DFT results

| compound | symmetry | system | theory | remark | result | measured |
|---|---|---|---|---|---|---|
| YTaO4 | P-4m2 | - | PBE0 | - | calculated min. direct gap 5.058 eV | YTaO4 (C2/c): band gap 5.0 eV (transmittance) |
| AgIr3Ni2 | P3m1, trigonal | - | RPBE | - | total magnetic moment per atom 0.3 Bohr magnetons per atom | - |
| rutile SnO2 | - | uniaxially strained by +1.5% along [100] | r²SCAN | - | calculated energy band gap 1.7 eV | SnO2 (P42/mnm): band gap 3.6 eV (n-type) |
| Sn6SSe2Te3 | C2/m | - | GGA-PBEsol | - | mean distance d_avg of the 6 nearest atoms from the Sn site 3.044 angstrom | - |
| GaAlNP | P3m1, trigonal | - | GGA-PBEsol | - | formation energy from the elements -0.4 eV per atom | - |
| HfTi3Si2Ge2 | Pm, monoclinic | - | vdW-DF-cx | - | calculated energy band gap 0.0 eV | - |
| NbZrCN | R3m, rhombohedral | at 2.5 GPa | MACE-MPA-0 (machine-learned potential) | - | cell volume per atom 12 Å3/atom | - |
| Cs2FeGaS4 | C2, monoclinic | ε_biax = +1.5% in the (001) plane | DFT-LDA | - | calculated energy band gap 0.5 eV | - |
| VMo2N3 | P-3m1, trigonal | - | SevenNet-0 (machine-learned potential) | - | formation energy from the elements -0.7 eV per atom | - |
| NbOBrI | - | two-dimensional crystal, biaxially strained in plane by +0.75% | LAK | - | calculated min. direct gap 1.415 eV | - |
| WGeO4 | F-43m, cubic | at 1.5 GPa | GGA-PBE | - | cell volume per atom 31 Å3/atom | - |
| In5Ga2Sb7 | R3m, rhombohedral | - | MACE-MPA-0 (machine-learned potential) | - | cell volume per atom 34 Å3/atom | - |
| calcite-type FeBO3 | - | - | GGA-PBEsol | - | cell volume per atom 9 Å3/atom | volume 8.95 Å³/atom (diffraction) |
| RbNaH2O2 | Pm, monoclinic | - | r²SCAN | - | cell volume per atom 16 Å3/atom | - |
| CsRbI2 | P-3m1 | - | GGA-PBE | - | electron effective mass m* 0.35 mₑ | - |
| Sc4In3YN8 | Pm | - | revTPSS | doubtful | electron effective mass m* 0.40 mₑ | - |
| GeSc2SeTe3 | Imm2 | - | MACE-MPA-0 (machine-learned potential) | - | cell volume per atom 29 Å3/atom | - |
| WRuO4 | Cmmm, orthorhombic | ε_biax = +2.4% in the (001) plane | GGA-PBE | - | d_max from Ru to its first coordination shell 2.068 angstrom; out-of-plane strain normal to (001) -2.023 % | - |
| Pb3BiSb5Te12 | - | two-dimensional crystal | r²SCAN | - | E_vac − E_CBM 4.3 eV | - |
| GaAl4As5 | R3m | - | GGA-PBEsol | - | formation energy from the elements -0.4 eV per atom | - |
| Ti2SeS | Imm2, orthorhombic | - | GGA-PBE | - | cell volume per atom 16 Å3/atom | - |
| alpha-NaS | P-62m | at 0.5 GPa | GGA-PBE | doubtful | min. optical phonon freq. at Γ (imag. as negative) 64.86 cm^-1 | - |
| Ca3AsBr3 | Pm-3m, cubic | in the unit cell of Ca3AsCl3 | r²SCAN | - | polycrystalline Poisson's ratio ν (Hill average) 0.266; longitudinal sound velocity vl (polycrystalline) 5.046 km s⁻¹; isotropic aggregate VS 2.849 km s⁻¹; Debye temperature (elastic) 313.9 K | - |
| WP | Fm-3m, cubic | - | PET-OMat-S (machine-learned potential) | - | formation energy from the elements 0.4 eV per atom | - |
| FeCoB | Ima2 | +1.5% biaxial strain in the (001) plane | PET-OMat-S (machine-learned potential) | - | cell volume per atom 9 Å3/atom | - |
| NbN | Fm-3m | - | PW91 | doubtful | density of states within about 0.2 eV of the Fermi energy 0.459 states/eV per atom | - |
| WOs2Al | Fm-3m, cubic | - | GGA-PBE | - | formation energy from the elements -0.1 eV per atom | - |
| Zr3TaSe8 | P2/m, monoclinic | - | r²SCAN+D3(BJ) | - | cell volume per atom 24 Å3/atom | - |
| ZrTi2W3N6 | P3m1, trigonal | - | GGA-PBEsol | - | density of states within about 0.4 eV of the Fermi energy 0.390 states/eV per atom | - |
| BaSc2TiO6 | R32, rhombohedral | - | GGA-PBE | doubtful | direction-averaged hole mass mh (harmonic mean) 1.669 mₑ | - |
| Sr2ZnTeO6 | C2/m, monoclinic | - | GGA-PBEsol | - | distance from strontium to the closest atom in its first coordination shell 2.503 angstrom; d_max from Sr to its first coordination shell 2.618 angstrom | - |
| O1-NiO2 | - | ε_biax = -1.5% in the (0001) plane | r²SCAN+rVV10 | without LO-TO splitting | highest optical phonon frequency at Γ 699 cm^-1 | - |